Simulation summary

Q: What does DFT-PBEsol give for rhenium replacing hafnium (Re_Hf) in hafnon (hafnium orthosilicate) (1-in-8 replacement)?
A: The lattice constant a is 6.562 Å, the lattice constant c is 5.969 Å and the change in volume per atom is -0.549 %.

Q: What does DFT-HSE06 give for tellurium replacing selenium (Te_Se) in Ga2CuLiSe4 (I-42m, No. 121) (with 2.78% tellurium)?
A: The lattice constant a is 5.558 Å, the lattice constant c is 11.75 Å, the mean distance from the doped site to its 4 nearest neighbours is 2.601 Å and the change in volume per atom is 0.675 %.

Task: estimate the DFT-PBEsol result for ruthenium replacing cobalt (Ru_Co) in Al5CoRh4 (P4/mmm, No. 123) (1-in-4 replacement).
Answer: lattice constant a 2.952 Å, lattice constant c 14.75 Å, mean distance from the doped site to its 8 nearest neighbours 2.520 Å and change in volume per atom 0.651 %

Q: What does DFT-r2SCAN give for vanadium replacing chromium in CrMoTa2N4 (P-6m2, No. 187) (1-in-4 replacement)?
A: The lattice constant a is 2.843 Å, the lattice constant c is 11.33 Å, the mean distance from the doped site to its 6 nearest neighbours is 2.068 Å and the change in volume per atom is 0.236 %.

Task: estimate the HSE06+D3 result for indium(III) bromide (C2/m, No. 12).
Answer: lattice constant a 6.795 Å, lattice constant b 11.76 Å, lattice constant c 6.910 Å, density 4.498 g/cm³, mean distance to the nearest neighbour 2.689 Å and β of the conventional cell 108.5 °
As measured, InBr3 (C2/m) has a = 6.646, b = 11.641, c = 6.633 Å (diffraction, on the paper's own axes) and a density of 4.75 g/cm³.

Q: What does DFT-r2SCAN give for copper replacing gold (Cu_Au) in AuTa4SiC2 (P-6m2, No. 187) (1-in-4 replacement)?
A: The lattice constant a is 3.190 Å, the lattice constant c is 12.85 Å, the mean distance from the doped site to its 12 nearest neighbours is 3.015 Å and the change in volume per atom is -0.802 %.

Task: estimate the DFT-r2SCAN result for indium replacing thallium (In_Tl) in Tl2AgPdCl6 (I4/m, No. 87) (1-in-6 replacement).
Answer: lattice constant a 7.052 Å, lattice constant c 10.05 Å, mean distance from the doped site to its 12 nearest neighbours 3.536 Å and change in volume per atom -0.169 %

Task: estimate the DFT-r2SCAN result for vanadium replacing germanium in rutile germania (1-in-8 replacement).
Answer: lattice constant a 4.413 Å, lattice constant c 2.887 Å, mean distance from the doped site to its 6 nearest neighbours 1.914 Å and change in volume per atom 0.684 %

Task: estimate the DFT-r2SCAN result for IrNb (Pmma, No. 51).
Answer: lattice constant a 13.73 Å, lattice constant b 2.860 Å, lattice constant c 4.844 Å, density 14.93 g/cm³, mean distance to the nearest neighbour 2.767 Å and shortest distance between two atoms 2.759 Å
Measurements on IrNb (L1_0, P4/mmm) find a density of 15.2 g/cm³.

Q: What does DFT-r2SCAN give for bismuth replacing sulfur (Bi_S) in braggite Pt3PdS4 (1-in-16 replacement)?
A: The lattice constant a is 6.502 Å, the lattice constant c is 6.692 Å, the mean distance from the doped site to its 4 nearest neighbours is 2.602 Å and the change in volume per atom is 3.046 %.

Task: estimate the DFT-r2SCAN result for Cd2Hg2S3Se (Pm).
Answer: lattice constant a 5.966 Å, lattice constant b 4.219 Å and lattice constant c 8.430 Å

Task: estimate the DFT-r2SCAN result for Al5InP2Sb4 (P1, No. 1).
Answer: lattice constant a 4.237 Å, lattice constant b 8.510 Å and lattice constant c 9.509 Å

Q: What does DFT-r2SCAN give for Au5Pd4 (Immm, No. 71)?
A: The lattice constant a is 2.875 Å, the lattice constant b is 8.571 Å, the lattice constant c is 11.92 Å, the density is 15.95 g/cm³, the mean distance to the nearest neighbour is 2.806 Å and the shortest distance between two atoms is 2.793 Å.

Q: What does DFT-r2SCAN give for tin replacing titanium (Sn_Ti) in antiperovskite InTi3N (with 4.17% tin)?
A: The lattice constant a is 4.212 Å, the mean distance from the doped site to its 2 nearest neighbours is 2.332 Å and the change in volume per atom is 2.253 %.

Q: What does DFT-PBEsol give for a film with its surfaces parallel to the (0001) planes of Al3Cr (approximately 9 Å thick)?
A: The lattice constant a is 5.413 Å, the mean distance to the nearest neighbour is 2.619 Å and the height between the outermost atoms is 7.025 Å.

Q: What does DFT-r2SCAN give for Sr substituting for Lu in fergusonite LuNbO4 (C2/c) (1 in 4)?
A: The lattice constant a is 7.471 Å, the lattice constant b is 10.96 Å, the lattice constant c is 5.264 Å, the mean distance from the doped site to its 8 nearest neighbours is 2.499 Å and the change in volume per atom is 4.269 %.

Q: What does DFT-r2SCAN give for chlorine replacing sulfur (Cl_S) (site 2 of 6) in AgP2BiS6 (P-1, No. 2) (1-in-24 replacement)?
A: The lattice constant a is 6.464 Å, the lattice constant b is 7.319 Å, the lattice constant c is 9.927 Å, the mean distance from the doped site to its nearest neighbour is 2.080 Å and the change in volume per atom is 0.869 %.

Task: estimate the DFT-r2SCAN result for germanium replacing arsenic (Ge_As) in Ti3As (I-4, No. 82) (with 25% germanium).
Answer: lattice constant a 10.17 Å, lattice constant c 5.086 Å, mean distance from the doped site to its 9 nearest neighbours 2.648 Å and change in volume per atom 0.507 %

Task: estimate the DFT-r2SCAN result for silicon replacing arsenic (Si_As) in Al4P3As (P3m1, No. 156) (1-in-4 replacement).
Answer: lattice constant a 3.886 Å, lattice constant c 12.90 Å, mean distance from the doped site to its 4 nearest neighbours 2.432 Å and change in volume per atom 0.064 %

Task: estimate the DFT-r2SCAN result for hafnium replacing tantalum (Hf_Ta) in Rh6VTa (P4/mmm, No. 123) (1-in-4 replacement).
Answer: lattice constant a 5.420 Å, lattice constant c 3.817 Å, mean distance from the doped site to its 12 nearest neighbours 2.755 Å and change in volume per atom 0.498 %

Task: estimate the DFT-r2SCAN result for Sn substituting for C in Si4CGe3 (P3m1) (1 in 4).
Answer: lattice constant a 3.819 Å, lattice constant c 12.46 Å, mean distance from the doped site to its nearest neighbour 2.506 Å and change in volume per atom 6.367 %

Q: What does DFT-r2SCAN give for ZnCd6MgSe8 (P-42m, No. 111)?
A: The lattice constant a is 6.051 Å and the lattice constant c is 12.10 Å.

Q: What does DFT-r2SCAN give for HgZn2SeTe2 (P1)?
A: The lattice constant a is 4.323 Å, the lattice constant b is 7.531 Å and the lattice constant c is 11.43 Å.

Task: estimate the DFT-PBEsol result for GaBi3O6 (P21/c, No. 14).
Answer: lattice constant a 5.512 Å, lattice constant b 6.165 Å, lattice constant c 9.727 Å, density 9.539 g/cm³, mean distance to the nearest neighbour 2.093 Å and β of the conventional cell 123.4 °